Calculated properties

formula	space group	method	remark	result	experiment
Sc6Sn2As	P-62m	DFT (r2SCAN)	-	largest atomic moment 0.42 μB; magnetisation 0.26 T; size of the spin polarisation at Fermi level 41 %; lead of parallel spins over the best other order 5 meV per magnetic atom	-
ZnIrF6	R-3	DFT (r2SCAN)	-	largest atomic moment 0.52 μB; magnetisation 0.12 T; lead of parallel spins over the best other order 0.0 meV per magnetic atom	-
Li9Ge2	C2/m	DFT (r2SCAN)	-	largest atomic moment 0.06 μB; magnetisation 0.07 T; size of the spin polarisation at Fermi level 82 %; lead of parallel spins over the best other order 7 meV per magnetic atom	-
SrFe2O4	Cc	DFT (r2SCAN)	-	largest atomic moment 3.49 μB; magnetisation 0.00 T; lead of parallel spins over the best other order -428.8 meV per magnetic atom	-
Li3Mn2Sc3O8	P3m1	r2SCAN+U	-	largest atomic moment 3.93 μB; magnetisation 0.00 T; lead of parallel spins over the best other order -201 meV per magnetic atom	-
ScMnGa	Imma	DFT (r2SCAN)	-	largest atomic moment 3.50 μB; magnetisation 0.00 T; size of the spin polarisation at Fermi level 0.0 %; lead of parallel spins over the best other order -35 meV per magnetic atom	-
Li2FeO2	Immm	DFT (r2SCAN)	-	largest atomic moment 3.41 μB; magnetisation 0.00 T; lead of parallel spins over the best other order -24 meV per magnetic atom	-
Mn(SO4)(OH)	C2/c	DFT-PBE	-	largest atomic moment 3.16 μB; magnetisation 0.00 T; lead of parallel spins over the best other order -35 meV per magnetic atom	-
Mn4CuAl3	I4/mmm	DFT (r2SCAN)	-	largest atomic moment 3.12 μB; magnetisation 1.32 T; size of the spin polarisation at Fermi level 53 %; lead of parallel spins over the best other order 19 meV per magnetic atom	-
LuFe2	P6_3/mmc	DFT (r2SCAN)	-	largest atomic moment 2.55 μB; magnetisation 0.94 T; size of the spin polarisation at Fermi level 63 %; lead of parallel spins over the best other order 28 meV per magnetic atom	LuFe2 (Fd-3m): ordered moment = 1.7 μB (for Fe, by neutron diffraction), saturation moment per atom = 0.99 μB (4.2 K, saturation magnetization)
YMnFeSi2	I-4m2	DFT (r2SCAN)	-	largest atomic moment 2.98 μB; magnetisation 0.00 T; size of the spin polarisation at Fermi level 0.0 %; lead of parallel spins over the best other order -4 meV per magnetic atom	-
Ca3MgCo2Ni6	R3m	DFT (r2SCAN)	-	largest atomic moment 1.79 μB; magnetisation 0.31 T; size of the spin polarisation at Fermi level 48 %; lead of parallel spins over the best other order 67.1 meV per magnetic atom	-
MgTiTe2	P-3m1	DFT (r2SCAN)	the magnetic order is undecided	largest atomic moment 1.50 μB; magnetisation 0.00 T	-
wilkmanite (Ni3Se4)	C2/m	r2SCAN+rVV10	-	largest atomic moment 0.83 μB; magnetisation 0.04 T; size of the spin polarisation at Fermi level 33 %	-
MnSn(BO3)2	R-3	PBE+U	-	largest atomic moment 4.34 μB; magnetisation 0.00 T; lead of parallel spins over the best other order -1 meV per magnetic atom	saturation moment per atom = 0.502 μB (powder, in a saturating field, 1.8 K, saturation magnetization in fields up to 14 T)
Rb2MgNiCl6	P4/mmm	r2SCAN+rVV10	-	largest atomic moment 1.55 μB; magnetisation 0.00 T; lead of parallel spins over the best other order -174 meV per magnetic atom	-
LiNpCu2P2	P-3m1	DFT (r2SCAN)	-	largest atomic moment 3.62 μB; magnetisation 0.51 T; size of the spin polarisation at Fermi level 65 %; lead of parallel spins over the best other order 5 meV per magnetic atom	-
RbMnP	P4/nmm	DFT (r2SCAN)	-	largest atomic moment 3.94 μB; magnetisation 0.00 T; lead of parallel spins over the best other order -423 meV per magnetic atom	ordered moment = 3.87 μB (powder, for Mn, 12.5 K, neutron diffraction)
Mn2TeO6	P312	r2SCAN+U	-	largest atomic moment 4.29 μB; magnetisation 0.92 T; lead of parallel spins over the best other order 9 meV per magnetic atom	-
BaNiF4	Cmc21	hybrid DFT (HSE06)	-	largest atomic moment 1.74 μB; magnetisation 0.00 T; lead of parallel spins over the best other order -27 meV per magnetic atom	ordered moment = 2 μB (for Ni, approximate, moments along b)
MnCrO4	P2_1/c	DFT (r2SCAN)	the magnetic order is undecided	largest atomic moment 2.43 μB; magnetisation 0.00 T; lead of parallel spins over the best other order -1 meV per magnetic atom	Mn0.5Cr0.5O2 (alloy, orthorhombically distorted rutile, CaCl2 type, Pnnm): saturation moment per atom = 0.107 μB
CsCo2S3	Cmcm	DFT (r2SCAN)	-	largest atomic moment 2.14 μB; magnetisation 0.00 T; size of the spin polarisation at Fermi level 0.0 %; lead of parallel spins over the best other order -102 meV per magnetic atom	-
(NO2)OsF6	Cmmm	r2SCAN+rVV10	-	largest atomic moment 1.40 μB; magnetisation 0.00 T; lead of parallel spins over the best other order -3 meV per magnetic atom	-
GdBiMn2O6	Pmc2_1	DFT (r2SCAN)	the magnetic order is undecided	largest atomic moment 6.86 μB; magnetisation 0.10 T	-
ZnCoMnO3	Cc	DFT (r2SCAN)	the magnetic order is undecided	largest atomic moment 3.89 μB; magnetisation 0.32 T; size of the spin polarisation at Fermi level 99 %; lead of parallel spins over the best other order -129 meV per magnetic atom	-
Li2MnVF6	P2/c	r2SCAN+U	-	largest atomic moment 4.25 μB; magnetisation 0.00 T; lead of parallel spins over the best other order -22 meV per magnetic atom	-
MnPdN	P4/mmm	DFT (r2SCAN)	-	largest atomic moment 3.10 μB; magnetisation 0.00 T; size of the spin polarisation at Fermi level 0.0 %; lead of parallel spins over the best other order -93 meV per magnetic atom	-
GdHg3	P63/mmc	DFT (r2SCAN)	-	largest atomic moment 7.19 μB; magnetisation 0.00 T; size of the spin polarisation at Fermi level 0.0 %; lead of parallel spins over the best other order -13 meV per magnetic atom	-
Mn2FeCl6	Pnnm	HSE06+D3	-	largest atomic moment 4.45 μB; magnetisation 0.00 T; lead of parallel spins over the best other order -42 meV per magnetic atom	-
TaCo3H	P6_3/mmc	DFT (r2SCAN)	the magnetic order is undecided	largest atomic moment 0.94 μB; magnetisation 0.00 T; size of the spin polarisation at Fermi level 0.0 %; lead of parallel spins over the best other order -3 meV per magnetic atom	-
NaUN2	R-3m	DFT (r2SCAN)	-	largest atomic moment 0.94 μB; magnetisation 0.00 T; lead of parallel spins over the best other order -10 meV per magnetic atom	-
NiTcO3	Pnna	r2SCAN+U	-	largest atomic moment 1.67 μB; magnetisation 0.00 T; lead of parallel spins over the best other order -101 meV per magnetic atom	-